{"compound": "orthorhombic GaSCl", "space_group": "#38", "method": "HSEsol", "calculated minimum vertical band gap [eV]": 4.167}
{"compound": "cubic xenon", "space_group": "#229", "system": "at 1.5 GPa", "expt.": "Xe (Fm-3m) at ambient pressure: band gap = 9.33 eV (limit of the j=3/2 exciton series)", "method": "QSGW", "calculated minimum vertical band gap [eV]": 9.857, "median ħω of optical transitions [eV]": 13.38}